crystal & space group & functional & remark & highest phonon wavenumber at q = 0 (without LO–TO splitting) [cm-1] & expt. \\
\hline
Hg$_{2}$SSe & P3m1, trigonal & PET-OMAD-S (machine-learned potential) & without LO-TO splitting & 242 & - \\
GaInSe$_{2}$ & R3m, rhombohedral & PET-MAD-S 1.6+D3(BJ) (machine-learned potential) & without LO-TO splitting & 267 & - \\
Ge$_{3}$C & P3m1, trigonal & DFT (LDA) & without LO-TO splitting & 626 & - \\
Cd$_{3}$MgSe$_{2}$Te$_{2}$ & P3m1, trigonal & SevenNet-0 (machine-learned potential) & without LO-TO splitting & 255 & - \\
NiCoFe$_{2}$ & I$\bar{4}$m2, tetragonal & PET-OMat-S (machine-learned potential) & without LO-TO splitting & 296 & - \\
ZnAuHf$_{4}$ & C2/m, monoclinic & PET-OMat-S (machine-learned potential) & without LO-TO splitting & 168 & - \\
Zn$_{2}$SeTe & P3m1, trigonal & DFT (LDA) & without LO-TO splitting & 221 & - \\
SnSi$_{2}$Ge$_{3}$ & Pmn2$_{1}$, orthorhombic & SevenNet-l3i5 (machine-learned potential) & without LO-TO splitting & 426 & - \\
Al$_{2}$In$_{3}$P$_{5}$ & I$\bar{4}$m2, tetragonal & DFT-PBEsol & without LO-TO splitting & 423 & - \\
Zn$_{3}$STe$_{2}$ & Cm, monoclinic & Stillinger-Weber (force field) & without LO-TO splitting & 417 & - \\
Be3Zn3S4Se2 & Cm & DFT-PBE & without LO-TO splitting & 557 & - \\
In$_{6}$PSb$_{5}$ & P$\bar{3}$m1, trigonal & DFT-PBE & without LO-TO splitting & 147 & - \\
BiScSb$_{2}$Te$_{6}$ & Cm, monoclinic & PET-OMAD-S+D3(BJ) (machine-learned potential) & without LO-TO splitting & 224 & - \\
Al$_{3}$In$_{2}$P$_{5}$ & Imm2, orthorhombic & PET-OMat-S (machine-learned potential) & without LO-TO splitting & 430 & - \\
Ga2AlAs2Sb & P3m1 & DFT-PBE & without LO-TO splitting & 320 & - \\
magnesium metasilicate & C2/m, monoclinic & MACE-MPA-0 (machine-learned potential) & without LO-TO splitting & 951 & MgSiO3 (R-3): highest zone-centre phonon 802 cm⁻¹ (powder, 293 K, Raman spectroscopy) \\
Al$_{2}$CuRu & Cmme, orthorhombic & MACE-MPA-0 (machine-learned potential) & without LO-TO splitting & 462 & - \\
Co2PdNi & R-3m & EAM (force field) & without LO-TO splitting & 307 & - \\
In$_{5}$P$_{3}$As$_{2}$ & R3m, rhombohedral & DFT-PBEsol & without LO-TO splitting & 323 & - \\
MnCoB2 & Pmn21 & SevenNet-l3i5 (machine-learned potential) & without LO-TO splitting & 647 & - \\
AlSc$_{4}$N$_{5}$ & C2/m, monoclinic & PET-OMat-S (machine-learned potential) & without LO-TO splitting & 647 & - \\
GaAl4P3Sb2 & R3m & DFT-PBEsol & without LO-TO splitting & 438 & - \\
In$_{5}$PAsSb$_{3}$ & R3m, rhombohedral & DFT-PBEsol & without LO-TO splitting & 290 & - \\
Ti$_{2}$LaKO$_{6}$ & I$\bar{4}$2m, tetragonal & SevenNet-l3i5 (machine-learned potential) & without LO-TO splitting & 773 & - \\
In2GaTe3 & Immm & DFT (LDA) & without LO-TO splitting & 127 & - \\
PdCoFe$_{2}$ & P4/mmm, tetragonal & DFT-PBE & without LO-TO splitting & 250 & - \\
MoW$_{6}$ & C2/m, monoclinic & DFT-PBEsol & without LO-TO splitting & 241 & - \\
Zn$_{5}$SSe$_{4}$ & I$\bar{4}$m2, tetragonal & DFT-PBEsol & without LO-TO splitting & 300 & - \\
Al$_{3}$Ga$_{2}$P$_{2}$As$_{3}$ & Cm, monoclinic & PET-OMat-S (machine-learned potential) & without LO-TO splitting & 410 & - \\
Mg4ZnO5 & I4/m & rigid-ion Morse (force field) & without LO-TO splitting & 609 & - \\
Al2PAs & R3m & MACE-MPA-0 (machine-learned potential) & without LO-TO splitting & 396 & - \\
MoW$_{3}$Ta$_{2}$ & Cmm2, orthorhombic & PET-OMat-S (machine-learned potential) & without LO-TO splitting & 221 & - \\